Computed values

Q: What does LAK give for hexagonal Hf5N6Zr (P-6m2) (-2% biaxial strain in the (0001) plane)?
A: The average DOS within approximately ±0.4 eV of the Fermi level is 0.246 states/eV per atom.

Task: estimate the MACE-MPA-0 (machine-learned potential) result for MnMoPAs (P3m1) (remark: not the ground state).
Answer: elastic stiffness constant C44 180.9 GPa, VRH Poisson's ratio 0.239, longitudinal sound speed in the polycrystalline material 6.243 km s⁻¹, polycrystalline shear wave velocity 3.658 km s⁻¹ and elastic Debye temperature θ_D 498.5 K

Q: What does r2SCAN give for CaCd2As2 (P-3m1) (-1.5% biaxial strain in the (0001) plane)?
A: The computed smallest valence-to-conduction band gap at the same k-point is 0.759 eV.

Q: What does vdW-DF-C09 give for WMo3Se3Te5 (P3m1) (remark: doubtful: it includes the strain energy of another functional's geometry)?
A: The E_form is -0.3 eV/atom.

Q: What does Buckingham (force field) give for anatase TiO2 (I41/amd) (remark: without LO-TO splitting)?
A: The highest Γ-point phonon frequency is 825 cm^-1.
As measured, it has a highest zone-centre phonon of 639 cm⁻¹ (anatase, powder, Raman).

Q: What does PBE give for hexagonal BCr4Nd (P6/mmm)?
A: The E_form is 0.2 eV/atom.

Task: estimate the PBE+U result for trigonal CeO3Sr (P3m1).
Answer: bulk modulus B_0 103 GPa
In the lab, CeO3Sr (GdFeO3-type perovskite, Pnma) shows a bulk modulus of 110 GPa (isothermal, from high-pressure compression).

Task: estimate the LDA result for zinc-blende InSb (F-43m) (+3% biaxial strain in the (001) plane).
Answer: lowest zone-center optical phonon frequency (negative if imaginary) 170.2 cm^-1

Q: What does GW (G0W0@PBE) give for AlB2N3 (Cm) (+3.6% shear strain between [010] and [100])?
A: The computed smallest valence-to-conduction band gap at the same k-point is 4.512 eV.

Q: What does LDA give for trigonal MoS2Se2V (P3m1) (-1.2% biaxial strain in the (0001) plane)?
A: The highest spin magnetic moment among all atomic sites is 0.601 μ_B.

Task: estimate the PBE result for monoclinic PdSeTe (P2_1/c) (-0.8% uniaxial strain along [001]).
Answer: longest Te–neighbour distance in the first coordination sphere 2.827 angstrom and mean lateral strain ε_lat 0.465 %

Q: What does PET-OMat-S (machine-learned potential) give for hexagonal AlAs3Mn2 (P-6m2)?
A: The atomic volume is 17 Å^3/atom.

Task: estimate the PBE result for monoclinic GeHfO4 (Pc) (remark: doubtful).
Answer: harmonic average of the effective mass of holes over crystal directions 4.073 m_0

Q: What does MACE-MPA-0 (machine-learned potential) give for trigonal Ag2Au3Pt4Sn3 (P-3m1)?
A: The E_form is -0.2 eV/atom.

Task: estimate the PBEsol result for zinc-blende AlAs (F-43m) (+1.5% biaxial strain in the (001) plane).
Answer: computed band-gap energy 1.2 eV
In experiments on unstrained AlAs (zincblende, F-43m), the band gap is 2.15 eV (298 K).

Q: What does PBE0@PBE give for rock-salt RbBr (Fm-3m) (-1.5% biaxial strain in the (110) plane)?
A: The computed band-gap energy is 6.1 eV.
When unstrained RbBr (Fm-3m) is measured, the optical gap is 6.6 eV (lowest absorption peak).

Q: What does LDA give for hexagonal Ag2O (+3% biaxial strain in the (0001) plane) (remark: without LO-TO splitting)?
A: The highest Γ-point phonon frequency is 337 cm^-1.
In experiments on unstrained Ag2O (Pn-3m), the highest zone-centre phonon is 540 cm⁻¹ (powder, 300 K, far-infrared absorption).

Q: What does HSE06@PBE give for monoclinic Ge2N4Si (P2_1/m) (+2% uniaxial strain along [100])?
A: The computed smallest valence-to-conduction band gap at the same k-point is 4.186 eV.

Q: What does PBE+D3(BJ) give for hexagonal ReSe4W (P-6m2)?
A: The average DOS within approximately ±0.2 eV of the Fermi level is 0.548 states/eV per atom and the spin polarization near the Fermi level is 11.26 %.

Task: estimate the MACE-MPA-0+D3(BJ) (machine-learned potential) result for rhombohedral CdCl2 (R-3m) (+3% shear strain between [0001] and [1-100]) (remark: without LO-TO splitting).
Answer: highest Γ-point phonon frequency 230 cm^-1

Q: What does PBEsol give for orthorhombic Ba2O6SnTi (Pmm2)?
A: The atomic volume is 13 Å^3/atom.

Task: estimate the rSCAN result for tetragonal CGa2Mn6N (P4/mmm) (-2.25% uniaxial strain along [001]).
Answer: net spin moment 1.7 μB/atom

Q: What does PBE+D3(BJ) give for GeSSe (P2/m) (on the lattice of SnSSe)?
A: The ⟨d_NN⟩ is 2.559 angstrom and the ⟨d_NN⟩ (Ge site, 6-fold coordination) is 2.580 angstrom.

Q: What does PBE give for monoclinic HfO4W (P2_1/c)?
A: The atomic volume is 12 Å^3/atom.

Task: estimate the PBE0@PBE result for alpha-BrHfN (at 2 GPa).
Answer: computed band-gap energy 4.0 eV

Q: What does GW (G0W0@PBE) give for rhombohedral F4GaNa (R-3m)?
A: The computed band-gap energy is 8.2 eV.

Task: estimate the r2SCAN result for cubic AlSb (-3.6% biaxial strain in the (001) plane) (remark: without LO-TO splitting).
Answer: highest Γ-point phonon frequency 334 cm^-1
As measured, unstrained AlSb (F-43m) has a highest zone-centre phonon of 319 cm⁻¹ (infrared reststrahlen reflectivity).

Task: estimate the PBE result for SrZrFe4 (F-43m) (at 4 GPa).
Answer: highest spin magnetic moment among all atomic sites 2.224 μ_B

Q: What does HSE06@PBE give for tetragonal O8SnZr3 (I-42m)?
A: The computed smallest valence-to-conduction band gap at the same k-point is 5.395 eV.

Q: What does PBE give for monoclinic P2W (C2/m) (-1% biaxial strain in the (001) plane)?
A: The average DOS within approximately ±0.2 eV of the Fermi level is 0.276 states/eV per atom, the strain energy is 3.387 meV atom⁻¹ and the mean in-plane stress (negative in compression) is -3.680 GPa.

Task: estimate the HSE06 result for In2Ga4As5Sb (P3m1) (+1% uniaxial strain along [11-20]) (remark: doubtful: the step to a band edge, which was taken from another method's bands, may not hold here).
Answer: computed band-gap energy 0.0 eV

Task: estimate the rev-vdW-DF2 result for a sheet of SeTeW (+2.25% uniaxial strain along a shortest lattice vector).
Answer: lowest zone-center optical phonon frequency (negative if imaginary) 134.2 cm^-1